Simulation summary

When a neutral As vacancy (site 3 of 7) in In7GaPAs7 in P1 (32-atom cell, from the pure elements) is calculated with HSE06 hybrid DFT (remark: doubtful: it includes the strain energy of another functional's geometry), the formation energy is 2.78 eV.
We ran r2SCAN+D3(BJ) on an arsenic atom occupying a selenium lattice site (site 2 of 3) in HfZrSSe3 in P2/m (1 out of 12) and found that its lattice constant a is 6.467 Å, its lattice constant b is 3.735 Å, its lattice constant c is 12.11 Å, its mean distance from the doped site to its 3 nearest neighbours is 2.649 Å and its change in volume per atom is -1.415 %.
When Ca3Y3AsP2S3 in Cm is calculated with r2SCAN+rVV10, the formation energy is -2.13 eV per atom.
We ran r2SCAN meta-GGA on Sr3CuPtO6 (strontium copper platinum oxide) in C2/c (remark: not the ground state) and found that its lattice constant a is 9.346 Å, its lattice constant b is 9.743 Å and its lattice constant c is 6.687 Å. Experiment gives it a = 9.324, b = 9.729, c = 6.697 Å (293 K, neutron powder diffraction, on the paper's own axes).
We ran LDA+SOC on the Pu-Pd-In compound Pu2Pd2In in P4/mbm (remark: not the ground state) and found that its calculated band gap is 0.00 eV.
We ran optB86b-vdW on a free-standing 2D crystal of ZrTeS4 in P2/m (layer number N = 1) and found that its electron affinity is 4.87 eV.
When a tungsten atom occupying a chromium lattice site (12-fold site) in Cr23C6 (chromium carbide) in Fm-3m (1 out of 23) is calculated with DFT-LDA (remark: doubtful: it includes the strain energy of another functional's geometry), the substitution energy is 1.01 eV.
When a neutral barium-site vacancy in Ba-Au-Ga compound BaAu2Ga2 in P4/nmm (calculated in a cell of 40 atoms) is calculated with r2SCAN meta-GGA, the density of states within about 0.4 eV of the Fermi level is 0.504 states/eV per atom.
When a neutral O interstitial in WMo3Se6Te2 in Imm2 (24-atom cell) is calculated with PBE0, the calculated widest gap near the Fermi level is 1.582 eV and the calculated gap between filled and empty levels is 1.582 eV.
When the (110) surface of cubic Cs2NaAlF6 in Fm-3m (6.1 Å film) is calculated with BEEF-vdW, the calculated band gap is 4.67 eV.
We ran HSE06 hybrid DFT on a neutral Ga-on-Te antisite in ZnInGaSe3Te in P1 (35-atom cell) and found that its calculated gap between filled and empty levels is 0.793 eV, its net spin moment of the cell is 1 μB and its largest spin moment on one atom is 0.163 μB.
We ran r2SCAN+SOC on the Hf-Ta-Ga compound Hf3Ta2Ga3 in P-31m and found that its density of states within about 0.4 eV of the Fermi level is 0.494 states/eV per atom.
When the (11-20) facet of NiSnSb2 (nickel tin antimonide) in P3m1 (4.1 Å thick film) is calculated with PBEsol+DMFT, the largest lasting moment of a d shell in the paramagnet is 0.053 μB, the largest instantaneous moment of a d shell is 0.965 μB and the mass enhancement of the quasiparticles is 1.087.
When a selenium atom occupying a silver lattice site in AgNCO in P21/m (1 out of 8) is calculated with HSE06 hybrid DFT (remark: doubtful: it includes the strain energy of another functional's geometry), the substitution energy is 1.91 eV.
We ran r2SCAN+D3(BJ) on Ca4S3OCl4 in C2 (remark: doubtful: the cell and its end members may not have kept one structure) and found that its energy of mixing from CaOCl and CaSCl in the C2/m structure is -1.196 meV/atom.
When the (10-10) facet of Rh-Zn-Al compound RhZn2Al6 in P-62m (6.1 Å thick film) is calculated with r2SCAN meta-GGA, the density of states within about 0.2 eV of the Fermi level is 0.403 states/eV per atom.
We ran HSE06 hybrid DFT on NbFeS5 in P21/m (remark: doubtful: the cell's symmetry or starting geometry may have kept it from a lower structure) and found that its magnetic moment is 0.17 μB per atom.
When the (100) facet of Ca-Mg-In compound CaMgIn in Pnma (7.7 Å thick film) is calculated with HSE06 hybrid DFT (remark: doubtful: it includes the strain energy of another functional's geometry), the surface energy is 0.77 J/m².
When CuAg3Sb4S8 in Pm is calculated with HSE06 hybrid DFT, the energy of mixing from CuSbS2 and AgSbS2 in the Pnma structure is 3.797 meV/atom.
When La3Co2Si2N3 in I4/mmm is calculated with r2SCAN meta-GGA, the density of states within about 0.2 eV of the Fermi level is 0.371 states/eV per atom.
We ran GGA-PBEsol on the Ti-Co-Ni compound TiCo4Ni4 in I4/mmm and found that its density is 8.899 g/cm³, its mean distance to the nearest neighbour is 2.425 Å, its lattice constant a is 7.448 Å, its lattice constant c is 3.487 Å, its mean distance from Ni to its 12 nearest neighbours is 2.469 Å and its mean distance from Co to its 12 nearest neighbours is 2.478 Å.
We ran GGA-PBEsol on the (101) facet of SrMnSb2 (strontium manganese antimonide) in P4/nmm (4.1 Å thick film) (remark: not the ground state) and found that its density of states within about 0.2 eV of the Fermi level is 0.537 states/eV per atom, its spin polarisation near the Fermi level is -31.58 % and its largest spin moment on one atom is 3.408 μB.
We ran r2SCAN meta-GGA on a neutral indium-site vacancy (site 6 of 6) in In6GaAs5Sb2 in Cm (relative to the pure elements, supercell of 42 atoms) and found that its formation energy is 1.78 eV.
When a free-standing 2D crystal of Mo2SeTe3 in Cm (2L) is calculated with HSE06 hybrid DFT, the calculated smallest direct gap is 1.291 eV and the hole mass (harmonic mean over directions) is 0.616 m_e.
When the Co-Cu-Sn compound CoCu3Sn6 in P3m1 is calculated with r2SCAN meta-GGA, the density of states within about 0.4 eV of the Fermi level is 0.433 states/eV per atom and the energy of mixing from Cu2Sn3 and Co2Sn3 in the P63/mmc structure is -6.550 meV/atom.
When a chlorine atom occupying a sulfur lattice site (site 2 of 4) in NbWV2S8 (niobium tungsten vanadium sulfide) in Imm2 (1 out of 16) is calculated with rVV10, the density of states within about 0.4 eV of the Fermi level is 0.523 states/eV per atom, the spin polarisation near the Fermi level is -11.62 %, the net spin moment of the cell is 2.322 μB and the largest spin moment on one atom is 0.626 μB.
When a nitrogen atom occupying an oxygen lattice site (3-fold site) in Sr2ScZrO6 (strontium scandium zirconium oxide) in C2/m (1 out of 18) is calculated with DFT-LDA, the density of states within about 0.4 eV of the Fermi level is 0.649 states/eV per atom.
When a thin film exposing the (10-10) face of Zr-Rh-Co-Ga compound Zr3RhCo2Ga3 (thickness: approx. 12 Å, indexing: ordered cell, substitution: Mn for outermost Co) is calculated with GGA-PBEsol, the work function is 4.00 eV.
We ran sX-LDA on the (11-20) facet of Be2Zn3Se5 (beryllium zinc selenide) in R3m (3.8 Å thick film) and found that its calculated band gap is 3.64 eV.
We ran GGA-PBEsol on Li2TlAsSe3S in Cm (remark: doubtful) and found that its static dielectric constant is 15.1.
When neutral copper on the magnesium site (site 2 of 3) in Mg-Pd-Cu compound Mg3PdCu in Cmcm (calculated in a cell of 30 atoms) is calculated with GGA-PBEsol, the density of states within about 0.4 eV of the Fermi level is 0.339 states/eV per atom.
We ran HSEsol on the CdGe2O5 (100) surface in P-1 (9.7 Å thick film) and found that its electron affinity is 4.64 eV.